formula  space group  method  calculated band gap [eV]  lab value
Li2Ca2Sn2Te5  P-3m1  DD-RSH-CAM with spin-orbit coupling  1.6  -
rhombohedral RuB2 (ruthenium diboride)  R-3m  r2SCAN meta-GGA  0.0  RuB2 (Pmmn): band gap = 0 eV (a metal, no gap)
CuCd2GaS4  I-42m  HSE06 hybrid DFT  1.9  -
monoclinic ordered Na0.5Li0.5BiO3  P2_1/c  HSE06 hybrid DFT  1.4  -
triclinic ordered NaBa1.5Sr1.5CaB3N6  P-1  HSE06 hybrid DFT  3.4  -
monoclinic ZnV2O6 (zinc metavanadate)  C2/c  r2SCAN+U+rVV10  3.1  ZnV2O6 (C2/m): band gap = 2.09 eV (powder, diffuse reflectance)
trigonal Ca2YAgAsBr5  P3m1  HSE06 hybrid DFT  1.2  -
trigonal Ga2GeTe2  P3m1  HSE06 hybrid DFT  1.0  -